Calculations on RhV (P4/mmm) with BEEF-vdW (remark: doubtful: it includes the strain energy of another functional's geometry) yield an energy of formation of -0.34 eV per atom.

With DFT-r2SCAN, we obtain for a neutral interstitial O atom (Oᵢ) in Zn₅Y₂Si (P2₁/m) (32-atom cell, μi = μi(pure element)) a defect formation energy of -3.50 eV.

Measurements on In3Pd2 (P-3m1) find a formation enthalpy of -285 kJ/mol (300 K, high-temperature direct drop calorimetry). Calculations on In₃Pd₂ (P-3m1) with WC (remark: doubtful: it includes the strain energy of another functional's geometry) yield an energy of formation of -0.48 eV per atom.

With DFT-PBEsol, we obtain for a neutral Nb-on-Al antisite (Nb(Al)) in AlPtNb₆ (Pm-3) (32-atom supercell) a density of states within about 0.4 eV of the Fermi level of 1.086 states/eV per atom.